Computed values

[MACE-MPA-0 (machine-learned potential)] potassium sodium niobate (KNaNb2O6) in P4mm, tetragonal, periodic 2/2 multilayer: volume = 13 Å³/atom
[MACE-MPA-0 (machine-learned potential)] rock-salt InSe in Fm-3m: volume = 26 Å³/atom
[r2SCAN+D3(BJ)] Zr2TiSnS2Se6 in Cm, monoclinic, periodic 1/1 multilayer: volume = 24 Å³/atom
[PET-OMat-S (machine-learned potential)] FeNiZn4CdAg in Pmm2, orthorhombic, periodic 2/2 multilayer: volume = 15 Å³/atom
[LDA+U] cesium manganese bromide (CsMnBr3) in P63/mmc, hexagonal (remark: not the ground state): volume = 30 Å³/atom [experimental value: volume = 32.76 Å³/atom (diffraction)]
[HSE06] chalcopyrite zinc tin arsenide in I-42d, tetragonal: volume = 25 Å³/atom [experimental value: volume = 25.04 Å³/atom (diffraction)]
[EAM (force field)] AgAu in P4/nmm, tetragonal, periodic 4/4 multilayer: volume = 17 Å³/atom
[PET-OMat-S (machine-learned potential)] Ta2Nb2Mn3Fe in Pmm2, 4 + 4 superlattice: volume = 14 Å³/atom